Simulation summary

formula; space group; method; remark; result; observed
tetragonal Sc4AuIn3; P4/mmm; r²SCAN; -; "optical absorption per unit volume of a small spherical particle in water between 400 and 700 nm 17 μm²/μm³; optical absorption per unit volume of a small spherical particle in water between 700 and 1350 nm 7.0 μm²/μm³"; -
C5H10N2O8Zn; P-1; r²SCAN+rVV10; -; E_f -0.84 eV atom⁻¹; -
monoclinic MnRuP; P21/c; r²SCAN; -; g(EF) 0.61 per eV per atom; -
fcc Fe; -; r²SCAN; -; partial DOS of Fe 3d states at EF per eV and Fe atom 0.63; -
Pr2(C2O4)(HPO3)2·4H2O; P-1; r²SCAN; -; V/N 11.3 Å3/atom; volume = 11.40 Å³/atom (296 K, diffraction)
cubic perovskite CsCaF3; Pm-3m; r²SCAN shifted to the HSE06 gap; -; "absorption threshold for vertical transitions at α = 10 μm⁻¹ 10.05 eV; direct contribution to the absorption coefficient at 589 nm 0.00 per μm; limiting efficiency of a 0.5-micrometre-thick solar cell based on the direct absorption spectrum 0.0 %"; -
tetragonal LaCoSn5; P4/mmm; r²SCAN; -; "Sn 5s electron count per atom (filled states) 1.5; DOS-weighted average of E − EF over occupied Sn 5s states -7.38 eV; Sn 5p electron count per atom (filled states) 2.5; DOS-weighted average of E − EF over occupied Sn 5p states -3.33 eV"; -
triclinic Li2TiV2O6; P-1; r²SCAN+U; -; splitting between the top valence band and the next same-spin band 0.01 eV; -
RbCuMnSe2; I-4m2; r²SCAN; -; "avg. Bader charge (Rb) 0.81 e; avg. Bader charge (Cu) 0.31 e; avg. Bader charge (Mn) 1.04 e; avg. Bader charge (Se) -1.08 e"; -
monoclinic Ba2(H2PO3)2(C2O4); C2/c; r²SCAN+rVV10; -; me* 4.80 m_0; -
tetragonal Ru2HfIn; P4/mmm; r²SCAN; -; "spectral reflectance R(λ) at 450 nm 45 %; spectral reflectance R(λ) at 550 nm 49 %; spectral reflectance R(λ) at 633 nm 46 %; spectral reflectance R(λ) at 650 nm 45 %"; -
triclinic C10H18Cu2N4O10; P-1; r²SCAN+rVV10 shifted to the HSE06 gap; -; "absorption threshold for vertical transitions at α = 1 μm⁻¹ 4.12 eV; computed absorption onset relative to the band gap 0.23 eV; absorption threshold for vertical transitions at α = 10 μm⁻¹ 5.02 eV; direct contribution to the absorption coefficient at 589 nm 0.00 per μm; limiting efficiency of a 0.5-micrometre-thick solar cell based on the direct absorption spectrum 0.0 %"; -
orthorhombic IrPtSn2; Pmma; r²SCAN; -; "L* (CIELAB colour) 78; CIE 1976 a* coordinate -1; yellowness (b*) 4; metric chroma C*ab 4"; -
tetragonal YMg4Au5; P4/mmm; r²SCAN; metallic, and in good metals electrons carry most of the heat; "Pugh ratio (K/G) 2.65; longitudinal speed of sound 3.60 km s⁻¹; transverse wave speed cT 1.80 km s⁻¹; Debye velocity 2.02 km s⁻¹; Debye temperature 227 K; lower limit of lattice thermal conductivity 0.57 W/(m·K)"; -
Y2IrPd3Ge4; P-4m2; r²SCAN; -; "hyperbolic bandwidth 0.00 eV; average interband dielectric loss factor ε″ over the 800–2500 nm band 27"; -
CeZnIn; P63/mmc; r²SCAN; -; maximum sphere-projected spin moment 1.13 μ_B; -